Calculated properties

- aluminium orthoborate [P6_322], temperature: 300: r2SCAN r2SCAN BTE lattice thermal conductivity along c at 300 K 31.04 W m⁻¹ K⁻¹
- monoclinic indium(II) selenide [C2/m]: HSE06+D3 formation enthalpy -0.6 eV per atom; vs experiment: InSe (R3m): formation enthalpy = -118 kJ/mol (at 298 K)
- TcMo2Si [P4_2/mmc]: r2SCAN bulk modulus 274 GPa
- Y4As3Se [I4/mmm]: r2SCAN formation enthalpy -1.9 eV per atom
- Na2SO3 [P-3]: optB86b-vdW total magnetic moment per atom 0.0 μB/atom
- orthorhombic cadmium tin nitride: r2SCAN+rVV10 V/N 15 Å³/atom
- stibnite diantimony trisulfide: r2SCAN+rVV10 κL along the highest-κ direction at 300 K (r2SCAN, BTE) 2.64 W m⁻¹ K⁻¹
- Sc2NaPS2 [R-3m]: G0W0@r2SCAN, with spin-orbit coupling where it matters, averaged at 300 K, over all directions G0W0 avg. electron mass m* 0.55 mₑ
- platinum digermanide [Fm-3m]: r2SCAN root-mean-square band velocity at EF 8.62 10⁵ m/s, plasma energy along the a direction 6.27 eV, ωp (E ∥ b) 6.27 eV, c-axis plasma frequency 6.27 eV
- delafossite-type copper tantalum nitride: r2SCAN+rVV10 V/N 12 Å³/atom; vs experiment: volume = 12.38 Å³/atom (293 K, diffraction)
- Be2PN3 [Cmc21], temperature: 300: r2SCAN κL along the highest-κ direction at 300 K (r2SCAN, BTE) 136.38 W m⁻¹ K⁻¹, isotopically pure average lattice thermal conductivity at 300 K (r2SCAN, BTE) 115.28 W m⁻¹ K⁻¹, 4-phonon to total scattering rate ratio for heat-carrying modes (phonon BTE, r2SCAN, 300 K) 2.8 %, r2SCAN BTE mean free path Λ50 at 50% thermal conductivity accumulation at 300 K 135.5 nm, κL along a at 300 K (BTE, r2SCAN) 97.76 W m⁻¹ K⁻¹, κL along b at 300 K (r2SCAN, phonon BTE) 111.07 W m⁻¹ K⁻¹
- Li2GeAs2 (010) [Fdd2]: r2SCAN+rVV10 E_vac − E_VBM 4.8 eV
- TiBi2O5 [Cmc2_1]: r2SCAN crystal density 7.30 g cm⁻³, decomposition energy (negative if stable) 14 meV atom⁻¹, cohesive energy Ec 5.00 eV per atom
- Ti2Ca3O7 [Pbcn]: DD-r2SCANH bandgap difference (lowest direct − fundamental, DD-r2SCANH) 0.08 eV
- NaC6 [P-6m2]: r2SCAN V/N 11 Å³/atom
- ordered Ga0.25Al0.75As [I-42m], temperature: 300: Boltzmann equation in r2SCAN avg. lattice thermal conductivity (LTC) at 300 K with the r2SCAN meta-GGA 47.1 W m⁻¹ K⁻¹, minimum over directions of the lattice thermal conductivity κl at 300 K from r2SCAN Boltzmann transport 46.05 W m⁻¹ K⁻¹, κL anisotropy (max/min) at 300 K from the r²SCAN phonon BTE 1.04, average phonon linewidth-to-frequency ratio at 300 K from the Boltzmann transport equation with r2SCAN 0.31 %, off-diagonal fraction κOD/κL at 300 K (BTE, r2SCAN) 0.22 %
- Pd2CuO3 [Cccm]: r2SCAN+U bulk modulus 176 GPa
- Ag2SiTe3 [Cmc2_1], temperature: 600, bands: hse06, carriers: holes, doping: 19: strained cells' levels (r2SCAN, without spin-orbit coupling) hole deformation potential 2.6 eV
- AgZn4Pd2AuO8 [Pmmm], (021) surface: r2SCAN (remark: may be polar) specific surface energy 1.0 J m⁻²
- Mn4Sr7O15 [I4/mmm]: Boltzmann equation in r2SCAN+U (remark: without scattering by spins) average lattice thermal conductivity at 300 K (r2SCAN+U) 6.34 W m⁻¹ K⁻¹
- CoLa3O [Pnma]: r2SCAN bulk modulus 65 GPa
- CdCuSi3As5 [P1], temperature: 300, mass of: Cd, mass: 65.0: Boltzmann equation in PET-MAD, on a structure that the potential relaxed and DFT didn't, with Cd's mass set to 65 wave-like tunneling fraction of κL at 300 K from the Boltzmann transport equation with a machine learning potential and one element's atomic mass altered 0.86 %, relative contribution of four-phonon processes to the scattering of heat-carrying modes at 300 K, from the Boltzmann transport equation with a machine-learned potential and one element's atomic mass modified 9.3 %, phonon MFP at 50% κL accumulation at 300 K from the MLIP-based BTE with the atomic mass of one element modified 212.6 nm, a-axis phonon thermal conductivity κph at T = 300 K (Boltzmann transport, machine-learned force field, one element's mass artificially changed) 10.68 W m⁻¹ K⁻¹, BTE-calculated LTC along the b axis at 300 K using a machine-learned force field with one element assigned a different mass 10.14 W m⁻¹ K⁻¹, lattice thermal conductivity along the c axis at 300 K (BTE, machine-learning potential) with the atomic mass of one element changed 10.38 W m⁻¹ K⁻¹
- AlRu2Ge (210) [Fm-3m]: r2SCAN electron work function 4.5 eV
- V2NiAg2O7 [C2/c]: r2SCAN+U modulus of rigidity (G) 19 GPa, tensile modulus 51 GPa
- Ba4Pt5Cd [C2/m]: r2SCAN crystal density 10.36 g cm⁻³, decomposition energy (negative if stable) 44 meV atom⁻¹, cohesive energy Ec 4.55 eV per atom, DOS at EF 0.21 per eV per atom
- TcMoLaSrO6 [P2_1]: r2SCAN+U with independent particles and r2SCAN+U's gap spread in the absorption edge across light polarizations 0.27 eV, IPA optical dielectric constant 6.90, absorption coefficient at 589 nm 5.68 per μm, photovoltaic efficiency limit for an absorber thickness of 30 nm 6.8 %
- Tc2WNb [Fm-3m], spin-orbit: if heavy: Eliashberg theory (on r2SCAN's linear response, with PBEsol's spin-orbit correction) superconducting transition temperature from isotropic Eliashberg theory 7.5 K, anisotropic Eliashberg Tc (r2SCAN, with any spin-orbit correction) 8.0 K, dimensionless e-ph coupling constant 0.78, ω_log (r2SCAN, with any SOC correction) 19.0 meV, Sommerfeld coefficient γ (r2SCAN, SOC-corrected where applicable) 11.15 mJ/(mol K²), clean-limit London penetration depth (r2SCAN, with any spin-orbit correction) 44 nm
- W3Ta2OsGa2Mg2Sr2Ba8O30 [Immm]: r2SCAN+U crystal density 7.73 g cm⁻³, decomposition energy (negative if stable) 56 meV atom⁻¹
- Co2Li [Fd-3m]: phonons alone in PBEsol, with the spins held in order, at 300 K phonon-limited electrical resistivity at 300 K 16.47 μΩ-cm, phonon-limited electron MFP at 300 K 9.0 nm
- PtOs5B4 [P-6m2]: r2SCAN modulus of rigidity (G) 183 GPa, tensile modulus 468 GPa
- Au3V2N [P-3m1]: PBEsol ρph(300 K) along the most conductive axis 11.98 μΩ-cm, ratio of the largest to the smallest principal resistivity 1.38, Ziman resistivity ρe-ph at T = 77 K 1.79 μΩ-cm, phonon-limited temperature coefficient of resistivity α (300 K) 0.394 % per K, electron mean free time in the Drude model at 300 K 14.0 fs, plasma frequency (PBEsol) 5.15 eV
- LiTaO2 [P63/mmc], (0001) surface: r2SCAN E_vac − E_VBM 1.6 eV